{"compound": "CaNi2As2", "space_group": "I4/mmm", "method": "PBEsol", "density [g/cm^3]": 6.356, "nearest-neighbor distance averaged over all atoms [Å]": 2.493, "a-axis length [Å]": 4.036, "c-axis lattice parameter [Å]": 9.856, "⟨d_NN⟩ (As site, 5-fold coordination) [Å]": 2.384, "experimental value": "a = 4.053, c = 9.9 Å"}
{"compound": "Ta2Nb3C5", "space_group": "C2/m", "method": "r2SCAN", "density [g/cm^3]": 10.37, "nearest-neighbor distance averaged over all atoms [Å]": 2.213, "a-axis length [Å]": 10.50, "lattice parameter b [Å]": 3.163, "c-axis lattice parameter [Å]": 7.758, "lattice angle β of the conventional cell [°]": 119.5}
{"compound": "SnO2", "space_group": "Fd-3m", "method": "PBEsol", "density [g/cm^3]": 5.585, "nearest-neighbor distance averaged over all atoms [Å]": 2.108, "a-axis length [Å]": 8.950, "⟨d_NN⟩ (O site, 3-fold coordination) [Å]": 2.108, "experimental value": "SnO2 (tetragonal, P42/mnm): density 6.85 g/cm³ (298 K)"}
{"compound": "ReMo3Te8", "space_group": "Imm2", "method": "rev-vdW-DF2", "density [g/cm^3]": 8.159, "nearest-neighbor distance averaged over all atoms [Å]": 2.715, "a-axis length [Å]": 3.483, "lattice parameter b [Å]": 28.40, "c-axis lattice parameter [Å]": 6.150, "⟨d_NN⟩ (Re site, 6-fold coordination) [Å]": 2.719}
{"compound": "TaNbSb2", "space_group": "C2", "method": "PBE", "density [g/cm^3]": 10.03, "nearest-neighbor distance averaged over all atoms [Å]": 2.802, "a-axis length [Å]": 5.283, "lattice parameter b [Å]": 12.27, "c-axis lattice parameter [Å]": 8.347, "lattice angle β of the conventional cell [°]": 108.3}
{"compound": "IrNiGeSi", "space_group": "Pm", "method": "PBEsol", "density [g/cm^3]": 10.61, "nearest-neighbor distance averaged over all atoms [Å]": 2.368, "a-axis length [Å]": 5.277, "lattice parameter b [Å]": 3.508, "c-axis lattice parameter [Å]": 5.945, "lattice angle β of the conventional cell [°]": 90.90}
{"compound": "Ti2SSe3", "space_group": "P-3m1", "system": "12% unlike-species pairs, P-3m1 ordering", "method": "PBE+D3(BJ)", "density [g/cm^3]": 5.081, "nearest-neighbor distance averaged over all atoms [Å]": 2.496, "a-axis length [Å]": 3.449, "c-axis lattice parameter [Å]": 23.14}
{"compound": "HfWC2", "space_group": "R-3m", "method": "PBE", "density [g/cm^3]": 14.14, "nearest-neighbor distance averaged over all atoms [Å]": 2.229, "a-axis length [Å]": 3.175, "c-axis lattice parameter [Å]": 15.60, "⟨d_NN⟩ (W site, 6-fold coordination) [Å]": 2.210}
{"compound": "TaVSe5", "space_group": "Pm", "system": "at p = 4 GPa", "method": "PBE", "density [g/cm^3]": 6.450, "nearest-neighbor distance averaged over all atoms [Å]": 2.422, "shortest V nearest-neighbour distance [Å]": 2.355, "maximum first-shell bond length around vanadium [Å]": 2.874, "volume change [%]": -14.40}
{"compound": "AlP3N4", "space_group": "Imm2", "method": "PBE+D3(BJ)", "density [g/cm^3]": 2.917, "nearest-neighbor distance averaged over all atoms [Å]": 1.705, "a-axis length [Å]": 3.255, "lattice parameter b [Å]": 13.21, "c-axis lattice parameter [Å]": 4.659, "⟨d_NN⟩ (P site, 3-fold coordination) [Å]": 1.785}
{"compound": "NbTa2MoS8", "space_group": "P-6m2", "method": "PBE+D3(BJ)", "density [g/cm^3]": 6.046, "nearest-neighbor distance averaged over all atoms [Å]": 2.450, "a-axis length [Å]": 3.264, "c-axis lattice parameter [Å]": 24.03, "⟨d_NN⟩ (Ta site, 6-fold coordination) [Å]": 2.459}
{"compound": "Sn2Cd2SeTe3", "space_group": "Pmm2", "method": "rev-vdW-DF2", "density [g/cm^3]": 6.631, "nearest-neighbor distance averaged over all atoms [Å]": 2.995, "a-axis length [Å]": 4.320, "lattice parameter b [Å]": 12.34, "c-axis lattice parameter [Å]": 4.340, "⟨d_NN⟩ (Cd site, 3-fold coordination) [Å]": 3.021}
{"compound": "In3GaP3Bi", "space_group": "Pmm2", "method": "PBEsol", "density [g/cm^3]": 5.615, "nearest-neighbor distance averaged over all atoms [Å]": 2.518, "a-axis length [Å]": 4.180, "lattice parameter b [Å]": 8.494, "c-axis lattice parameter [Å]": 5.964, "⟨d_NN⟩ (Bi site, 4-fold coordination) [Å]": 2.825}
{"compound": "Ru4N3", "space_group": "I4/mmm", "method": "PBEsol", "density [g/cm^3]": 10.25, "nearest-neighbor distance averaged over all atoms [Å]": 2.044, "a-axis length [Å]": 4.049, "average distance from the Ru site to its first coordination shell [Å]": 2.141}
{"compound": "BaPbTiSnO6", "space_group": "P4_2/mmc", "method": "PBE", "density [g/cm^3]": 7.468, "nearest-neighbor distance averaged over all atoms [Å]": 2.175, "a-axis length [Å]": 5.757, "c-axis lattice parameter [Å]": 8.145}
{"compound": "SrBaHf2O6", "space_group": "P4/mmm", "method": "PBE", "density [g/cm^3]": 7.764, "nearest-neighbor distance averaged over all atoms [Å]": 2.248, "a-axis length [Å]": 4.170, "c-axis lattice parameter [Å]": 8.339, "⟨d_NN⟩ (Ba site, 12-fold coordination) [Å]": 2.975}